Ga₅P₂As₂Sb (No. 5), (100) surface plane, 8.9 Å film / TM (remark: doubtful: it includes the strain energy of another functional's geometry) / surface formation energy 1.00 J m⁻²
Ti₂NbSb, film, in (110) orientation,, about 10 Å thick (on the ordered crystal's own axes), with As for the outermost Sb / DFT (PBEsol) / D(E) averaged from about 0.2 eV below to about 0.2 eV above EF 1.046 states/eV per atom
Pb₂CdTe₃ (No. 164), neutral V_Te center (next to 3 Cd and 3 Pb), 24-atom cell, from the pure elements / HSE06 hybrid DFT (remark: doubtful: it includes the strain energy of another functional's geometry) / ΔEf 2.25 eV
ordered Zr₀.₅Ti₀.₅B₂ (No. 191), Nb_Ti center, 25% Nb / HSE06 hybrid DFT / D(E) averaged from about 0.4 eV below to about 0.4 eV above EF 0.136 states/eV per atom
ZrSnSe4 (Imm2), sheet, 2 layers / r²SCAN+rVV10 (remark: doubtful) / ionization potential (IP) 5.70 eV
Ir2RhAl8, (001) film, about 11 Å thick (on the ordered crystal's own axes) / SG4 / work function φ 4.59 eV
ordered In₀.₈₇₅Al₀.₁₂₅P (No. 42), neutral Oᵢ center, 32-atom cell, from the pure elements / MACE-MPA-0+D3(BJ) (machine-learned potential) / ΔEf -2.35 eV
Pd9Ni2Te (P4/mmm) / r2SCAN meta-GGA (remark: doubtful: the run may have ended in a false, metastable or unconverged electronic or spin state) / a-axis lattice constant 3.915 Å / c-axis lattice parameter 11.67 Å
NbWMoS₆ (No. 156), Sb_S center (site 1 of 6), 1 in 24 / r²SCAN+SOC / D(E) averaged from about 0.4 eV below to about 0.4 eV above EF 0.216 states/eV per atom
Hf6RuGa2 (P-62m), Pb substituting for Ga, 1 in 6 / SCAN+rVV10 (remark: doubtful: it includes the strain energy of another functional's geometry) / ΔE_sub 0.56 eV
AgMnTiS₄ (No. 74), Pt_Ag center, 1 in 4 / DFT-LDA (remark: doubtful: it includes the strain energy of another functional's geometry) / ΔE_sub -0.12 eV
AgGeTaO₅ (No. 15), Mg_Ag center, 1 in 4 / r²SCAN+rVV10 (remark: doubtful: it includes the strain energy of another functional's geometry) / ΔE_sub -2.63 eV
hexagonal YH₃O₃ / MACE-MPA-0 (machine-learned potential) / V/N 8.8 Å3/atom; vs experimental value: volume 8.59 Å³/atom (diffraction)
TaPt₂SSe₅ (No. 8) / r²SCAN+D3(BJ) / a-axis lattice constant 18.37 Å / b-axis length 3.600 Å / c-axis lattice parameter 5.949 Å
SrSn₂Te₃ (No. 71), (010) surface plane, 9.6 Å film / DFT (PBEsol) / conduction band minimum below the vacuum level 3.50 eV
SrNiAl₂ (No. 166), (112̄0) surface plane, 8.3 Å film / DFT (PBEsol) / surface formation energy 1.19 J m⁻²